DFT results

3C-carborundum [F4̄3m], +1.5% isotropic strain within the (001) plane | GGA-PBEsol | static dielectric constant 10.5 [observed: unstrained SiC (3C, F-43m): static permittivity = 10]
TaWS₂Se₂ [P3m1], -0.5% isotropic strain within the (0001) plane | PBE+D3(BJ) | calculated band gap 0.00 eV
ordered Na₀.₅Li₂.₅P [P3m1] | PET-OMat-S+D3(BJ) (machine-learned potential) | lowest optical phonon at the zone centre (negative if imaginary) 121.9 cm⁻¹
In4SbAlN6 [P3m1] | PET-MAD-S 1.6 (machine-learned potential) | volume 15.1 Å³/atom
aluminium nitride [F4̄3m] | r2SCAN+rVV10 | formation energy -1.66 eV/atom [observed: AlN (P63mc): formation enthalpy = -318 kJ/mol (298 K, Kubaschewski thermochemical tables)]
WCo₃PtFe₃ [P4̄m2] | MACE-MPA-0 (machine-learned potential) (remark: without LO-TO splitting) | highest zone-center phonon 218 cm-1
InAl₂ [I4/mmm], at a pressure of 12 GPa | r2SCAN+rVV10 (remark: doubtful) | mean Fermi velocity 12.24 10⁵ m/s
TlNaBa₂I₆ [P4/mmm] | GGA-PBEsol | volume 57.8 Å³/atom
zinc monoxide [P6₃/mmc] | HSE06@PBE | calculated band gap 2.37 eV [observed: ZnO (P63mc): band gap = 3.4 eV (298 K)]
NaAgLi₂H₈N₄ [C2], ε = +3.6% along [001], all other strain components zero | GGA-PBEsol | mean distance to the nearest neighbour 1.309 Å | shortest distance from N to its first shell of neighbours 1.031 Å | longest distance from N to its first shell of neighbours 1.039 Å
InGaAl2P4 [Cm] | LDA | electron effective mass 0.33 m_e
Fe₂Co₃PtNi₆ [Pm] | r²SCAN | density of states within about 0.4 eV of the Fermi level 0.835 states/eV per atom | spin polarisation near the Fermi level -65.20 % | largest spin moment on one atom 3.039 μB